{"compound": "ReNi5Al", "space_group": "P4/mmm", "method": "r2SCAN", "polycrystalline transverse sound velocity [km s⁻¹]": 2.504, "Debye temperature Θ_D from the average sound velocity [K]": 362.4}
{"compound": "InAl2Ga2Sb5", "space_group": "Cm", "system": "Cm order", "method": "HSE06", "density [g/cc]": 5.073, "mean nearest-neighbor separation [angstrom]": 2.671, "unit cell dimension a [angstrom]": 7.614, "length of lattice vector b [angstrom]": 21.98, "length of lattice vector c [angstrom]": 7.613, "conventional-cell β [degrees]": 109.5}
{"compound": "InMn₂Rh₃", "space_group": "No. 123", "method": "PET-OMat-S (machine-learned potential)", "atomic volume [Å^3/atom]": 15}
{"compound": "Y₃ZnGa₂", "space_group": "No. 139", "method": "r2SCAN", "atomic volume [Å^3/atom]": 23}
{"compound": "2H-YCuO₂", "space_group": "No. 194", "system": "+1.2% (101̄0) biaxial strain", "method": "r2SCAN", "remark": "doubtful", "hole effective mass (harmonic mean over directions) [m_e]": 4.232}
{"compound": "MnPt₄CoNi₃", "space_group": "No. 44", "method": "PBEsol", "atomic volume [Å^3/atom]": 13}
{"compound": "Ni₃Ag₆Sn₂Bi", "space_group": "No. 156", "method": "HSE06", "atomic volume [Å^3/atom]": 17}
{"compound": "Ti₃VC₂P₂", "space_group": "No. 187", "system": "ordering with P6̄m2 symmetry, 20% of pairs unlike", "method": "HSE06", "DOS near E_F (about ±0.4 eV) [states/eV per atom]": 0.330}
{"compound": "Ba2In7Sn", "space_group": "P-4m2", "system": "at 2 GPa", "method": "r2SCAN", "calculated bandgap energy [eV]": 0.0}
{"compound": "oxammite (C₂H₁₀N₂O₅)", "system": "under 8 GPa pressure", "method": "TASK", "calculated bandgap energy [eV]": 4.0}
{"compound": "MnTeS2", "space_group": "R-3m", "system": "+2% biaxial strain in the (0001) plane, other dimensions held", "method": "PBEsol", "remark": "doubtful", "MAE (positive for easy axis) [meV atom⁻¹]": -0.089}
{"compound": "87R-silicon carbide", "system": "uniaxial strain ε = +1.5% along [11̄00]", "experiment": "unstrained SiC (R3m): volume = 10.36 Å³/atom (diffraction)", "method": "Tersoff (force field)", "atomic volume [Å^3/atom]": 10}
{"compound": "C6H6S6", "space_group": "P21/c", "system": "at 6 GPa", "method": "rVV10", "calculated bandgap energy [eV]": 1.9}
{"compound": "MgZnGe", "space_group": "P63/mmc", "method": "PBEsol", "lowest zone-center optical phonon frequency (negative if imaginary) [cm-1]": -99.61}
{"compound": "lead carbonate", "space_group": "No. 59", "system": "under 8 GPa pressure", "method": "TASK", "conduction-band effective mass [m_e]": 1.28}
{"compound": "AsTe", "space_group": "No. 225", "system": "+1% strain along [001], no Poisson relaxation", "method": "HSE06", "DOS near E_F (about ±0.2 eV) [states/eV per atom]": 0.474, "average band velocity magnitude at E_F [10⁵ m/s]": 16.29, "elastic strain energy [meV atom⁻¹]": 0.953, "uniaxial tensile stress (negative in compression) [GPa]": 1.375}